ordered Si0.5Ge0.5 (space group Pmma, No. 51) was studied in GFN1-xTB (tight binding), where its volume equals 23.1 Å³/atom.

WNbS4 (space group P-6m2) (+0.5% biaxial strain in the (0001) plane) was studied in PBE+D3(BJ), where its volume equals 18.2 Å³/atom.

PdPtNi2Si4 (space group Pm, No. 6) (+3% uniaxial deformation along [010]) was studied in PBEsol, where its volume equals 13.5 Å³/atom.

Within PBEsol, Sb4N3F3 (space group C2/m, No. 12) (at a pressure of 12 GPa) is found to have a volume of 13.1 Å³/atom.

MgCoAu (space group Amm2, No. 38) was studied in EAM (force field) (remark: doubtful: it relaxed to a cell whose proportions differ from the given one's by over 8%), where its volume equals 16.2 Å³/atom.

Within PET-MAD-S 1.6 (machine-learned potential), m-HfO2 (-3% biaxial strain parallel to (010)) is found to have a volume of 11.1 Å³/atom. In the lab, unstrained HfO2 (P21/c) shows a volume of 11.53 Å³/atom (diffraction).

CoAg3 (space group Pmm2, No. 25) (-1.5% uniaxial deformation along [100]) was studied in PET-OMat-S (machine-learned potential), where its volume equals 16.2 Å³/atom.

Within PBEsol, ZrSi3Ge4 (space group Pmm2, No. 25) is found to have a volume of 23.0 Å³/atom.

BiAlO3 (space group R3m, No. 160) (-3% biaxial strain parallel to (0001)) was studied in PET-MAD-S 1.6 (machine-learned potential), where its volume equals 10.6 Å³/atom.

Within CHGNet 0.3.0 (machine-learned potential), TiTaO4 (space group Cmmm, No. 65) is found to have a volume of 11.5 Å³/atom.

Sr2MnFeO6 (space group P4/mmm, No. 123) was studied in PBEsol, where its volume equals 11.0 Å³/atom.

Within Stillinger-Weber (force field), ordered Hg0.5Zn0.5Se (space group P3m1, No. 156) is found to have a volume of 25.3 Å³/atom.

Bi6TeSe5 (space group P3m1, No. 156) (+1% biaxial strain parallel to (0001)) was studied in PBE+D3(BJ), where its volume equals 30.1 Å³/atom.

ordered NbS1.5Te0.5 (space group P-3m1, No. 164) was studied in PBE+D3(BJ), where its volume equals 20.3 Å³/atom.

greenockite (CdS) (+0.75% biaxial strain parallel to (0001)) was studied in PET-OMat-S (machine-learned potential), where its volume equals 26.4 Å³/atom. As measured, unstrained CdS (P63mc) has a volume of 25.12 Å³/atom (diffraction).

Within MACE-MPA-0+D3(BJ) (machine-learned potential), Ta2O5 (space group Pmm2, No. 25) (remark: doubtful) is found to have a volume of 12.6 Å³/atom. When Ta2O5 (Pmmm) is measured, the volume is 12.73 Å³/atom (diffraction).

ordered SnS1.5Te0.5 (space group C2, No. 5) (at a pressure of 0.5 GPa) was studied in PET-OMAD-S (machine-learned potential), where its volume equals 28.7 Å³/atom.

Within revPBE+D3(BJ), MgSnO2 (space group P21/m, No. 11) (+1% uniaxial deformation along [010]) is found to have a volume of 15.4 Å³/atom.

spinel CdIn2O4 (+1.5% biaxial strain parallel to (001)) was studied in PET-MAD-S 1.6 (machine-learned potential), where its volume equals 14.0 Å³/atom. Experimentally, unstrained CdIn2O4 (Fd-3m) has a volume of 13.75 Å³/atom (diffraction).

CaTe (space group P63/mmc, No. 194) was studied in PBE, where its volume equals 33.1 Å³/atom. In experiments on CaTe (Fm-3m), the volume is 31.93 Å³/atom (diffraction).

Within SevenNet-l3i5 (machine-learned potential), ordered Si0.125Ge0.875 (space group P-43m, No. 215) (-1.5% biaxial strain parallel to (001)) is found to have a volume of 22.9 Å³/atom.

Zn2As2O7 (space group C2/m, No. 12) (-2.4% biaxial strain parallel to (010)) was studied in MACE-MPA-0 (machine-learned potential), where its volume equals 12.3 Å³/atom. As measured, unstrained Zn2As2O7 (C2/c) has a volume of 12.13 Å³/atom (240 K, diffraction).

Al3As2Sb (space group P3m1, No. 156) was studied in PBEsol, where its volume equals 24.9 Å³/atom.

Ru2IrNi2Al5 (space group P4mm, No. 99) (+2.25% biaxial strain parallel to (001)) was studied in PBEsol, where its volume equals 13.0 Å³/atom.